Formula  Symmetry  System  Method  Remark  Calculated bandgap energy [eV]  measured
C3 Ge1 Si6  Cm  +2% biaxial strain in the (001) plane, other dimensions held  PBE  -  0.00  -
As1 Br1 Cd2  P3m1  +0.5% biaxial strain in the (0001) plane  HSE06  -  0.00  -
iron nickel telluride (FeNiTe2)  P-3m1  -4.5% biaxial strain in the (10-10) plane, other dimensions held  PBE  -  0.00  -
trigonal Se  P3_221  -0.75% uniaxial strain along [11-20]  rev-vdW-DF2  doubtful: it relaxed to a cell whose proportions differ from the given one's by over 8%  0.43  unstrained Se (grey (trigonal), P3121): band gap 1.8 eV
Re2Mo2SeTe7  Pm  -  optB88-vdW  -  0.00  -
barium strontium tin oxide (Ba2SrSn3O9)  P4/mmm  -  HSE06  -  2.26  -
ordered GeS0.25Se0.75  Pm  -  HSE06@PBE  -  1.34  GeS0.25Se0.75 (alloy, Pnma): band gap 1.27 eV (nanostructure, diffuse reflectance)
GeBiSbSe4  -  sheet  WC  -  0.73  -
chalcopyrite CuGaSe2  -  -1.6% biaxial strain in the (001) plane  PBEsol  -  0.17  unstrained CuGaSe2 (chalcopyrite, I-42d): band gap 1.68 eV (300 K)
cesium cadmium mercury chloride (Cs2CdHgCl6)  Fm-3m  -  PBE+SOC  -  0.76  -
Cs2Nb2I3Br3  Amm2  -1% biaxial strain in the (001) plane  PBE  -  0.75  -
Ge1 Si5  P3m1  at 1 GPa  GW (G0W0 from PBE)  -  0.93  -